First-principles data

formula, space group, case, theory, remark, result, observed
CSi3(11-20) surface, "P3m1, #156", 5.1 Å film, DFT-PBE, -, work function 5.11 eV, -
Co, Fm-3m, "(001) surface, 8.7 Å film", DFT-r2SCAN, -, net magnetic moment 1.86 μB/atom, -
tantalum trialuminide (TaAl3), -, "(100) slab, about 8 Å thick, with Pd for the outermost Al", DFT-PBE, -, density of states within about 0.2 eV of the Fermi level 0.845 states/eV per atom, -
Mo3Al8, "C2/m, #12", "Ge-on-Al substitution (site 1 of 4), 1 in 24", DFT-r2SCAN, -, substitution energy 0.86 eV, -
Fe2PtNi9, P-3m1, "(0001) surface, 18.6 Å film", PW91, -, work function 4.94 eV, -
orthorhombic molybdenum nickel boride, -, -, DFT (LDA), -, volume 9.9 Å³/atom, volume = 10.23 Å³/atom (diffraction)
Zr2CN, P4/mmm, "Cl substituting for C, 1 in 8", DFT-r2SCAN, -, density of states within about 0.4 eV of the Fermi level 0.287 states/eV per atom, -
Mo3ReS5Te3, "Pm, #6", -, rev-vdW-DF2, -, volume 20.6 Å³/atom, -
ScVAl2(110) surface, "Pmmm, #47", 9.1 Å film, DFT-r2SCAN, -, work function 3.89 eV, -
W2Mo(010) surface, "Cmmm, #65", 19.1 Å film, DFT-PBE, -, density of states within about 0.2 eV of the Fermi level 0.857 states/eV per atom, -
cubic aluminum phosphide, -, "Se-on-P substitution, 1 in 16", PBE+D3, -, calculated widest gap near the Fermi level 1.423 eV; calculated gap between filled and empty levels 0.000 eV, "undoped AlP (zinc blende, F-43m): band gap = 2.43 eV (298 K)"
ordered Zr0.5Ti0.5O2(100) surface, "I-4m2, #119", 7.8 Å film, DFT (LDA), -, electron affinity 4.38 eV, -
ordered Ta0.25Nb0.75Ru(010) surface, "Cmmm, #65", 18.0 Å film, RPBE, doubtful: it includes the strain energy of another functional's geometry, surface energy 2.80 J/m2, -
InGa4AlAs6, "P3m1, #156", "neutral interstitial As, 36-atom cell", DFT (LDA), -, calculated gap between filled and empty levels 0.000 eV, -
Hf3GeSi4O16, P1, -, DFT-r2SCAN, doubtful: the cell and its end members may not have kept one structure, energy of mixing from HfSiO4 and GeSiO4 in the P21 structure -14.68 meV/atom, -
Cs3La2LuS6, "C2/m, #12", -, DFT-r2SCAN, -, formation energy -2.16 eV/atom, -
ordered CsCl0.6Br0.4, "Cmmm, #65", -, HSE06@PBE, -, calculated widest gap near the Fermi level 6.035 eV; calculated gap between filled and empty levels 6.035 eV, -
Al2CTe(11-20) surface, "R3m, #160", 9.0 Å film, r2SCAN+SOC, doubtful: it includes the strain energy of another functional's geometry, surface energy 0.43 J/m2, -
ordered RhSi0.5Ge0.5(010) surface, "Pmc2_1, #26", 19.3 Å film, DFT-r2SCAN, -, density of states within about 0.2 eV of the Fermi level 0.311 states/eV per atom, -
Co2Sb(100) surface, "P4/nmm, #129", 5.6 Å film, DFT-PBEsol, -, mean distance to the nearest neighbour 2.434 Å; distance between the film's outermost nuclei 3.853 Å; shortest distance between two atoms 2.360 Å, -
yttrium tantalate (YTaO4), "P2_1/c, #14", -, DFT-PBE, -, static dielectric constant 34.1, -
hydrophilite (calcium chloride), -, "(010) facet, 13.0 Å film", DFT-PBE, -, surface energy 0.23 J/m2, -
InGa2Se2S, -, sheet, PBE+D3(BJ), -, ionization energy 5.82 eV, -
Ga2AlAs3(010) surface, "Imm2, #44", 12.1 Å film, DFT-PBEsol, -, ionization energy 5.12 eV, -